{"compound": "Tl₂Hg₄AlBr₃Cl₆", "space_group": "P1, triclinic", "method": "HSEsol", "volume per atom [Å³/atom]": 32.4}
{"compound": "pyroxmangite (MnSiO3)", "space_group": "P-1", "method": "r2SCAN+U, Reuss's bound at 300 K", "B_Reuss at 300 K at the r2SCAN+U level [GPa]": 90.9, "measured": "MnSiO3 (clinopyroxene P21/c): bulk modulus = 102 GPa"}
{"compound": "Y₂Cu₂O₅", "space_group": "Pmmn, orthorhombic", "method": "r2SCAN+U", "bulk modulus B [GPa]": 119}
{"compound": "iridium diphosphide", "space_group": "P2₁/c, monoclinic", "method": "HSE06", "theoretical band gap [eV]": 1.28, "measured": "optical gap = 1.1 eV (300 K, direct)"}
{"compound": "Y₂InN", "space_group": "Cmcm, orthorhombic", "method": "r²SCAN", "shear modulus [GPa]": 65, "modulus of elasticity [GPa]": 157}
{"compound": "TiSiAs", "space_group": "P4/nmm, tetragonal", "method": "PBEsol", "crystallographic density D_x [g/cm^3]": 5.44, "energy relative to competing phases [meV/atom]": -23, "electronic DOS g(E_F) [per eV per atom]": 0.37}
{"compound": "LaAu3In2", "space_group": "P63/mmc", "method": "r²SCAN", "volume per atom [Å³/atom]": 22.6}
{"compound": "tetragonal zirconium oxide sulfide", "method": "HSE06 with spin-orbit coupling where it matters, at 300 K", "valence-band DOS effective mass m_d* from HSE06 [m_0]": 0.61, "density of states effective mass for electrons m_de with the HSE06 hybrid functional [m_0]": 0.43}
{"compound": "Ba2CuMoO6", "space_group": "Cmc21", "method": "r2SCAN+U", "volume per atom [Å³/atom]": 14.0}
{"compound": "B5CN4", "space_group": "Immm", "method": "r²SCAN", "bulk modulus B [GPa]": 120}
{"compound": "3R-WSe2", "space_group": "R3m", "method": "DD-r2SCANH with spin-orbit coupling", "theoretical band gap [eV]": 1.39, "measured": "WSe2 (P63/mmc): band gap = 1.25 eV (an indirect gap, at an unstated temperature)"}
{"compound": "Nb₃V₅O₂₀", "space_group": "P4/n, tetragonal", "method": "r2SCAN+U", "volume per atom [Å³/atom]": 12.9}
{"compound": "fergusonite yttrium orthoniobate", "space_group": "C2/c, monoclinic", "method": "r²SCAN", "bulk modulus B [GPa]": 150}
{"compound": "Li₂Ca₃Sc₄O₈", "space_group": "P-3m1, trigonal", "method": "r²SCAN", "volume per atom [Å³/atom]": 11.4}
{"compound": "Ni5Al6O14", "space_group": "P-1", "method": "r²SCAN", "net magnetic moment μ [Bohr magnetons per atom]": 0.00}
{"compound": "Pb₃Lu₂O₆", "space_group": "R-3c, rhombohedral", "system": "(11-20) slab", "method": "r²SCAN", "ionisation energy [eV]": 4.39}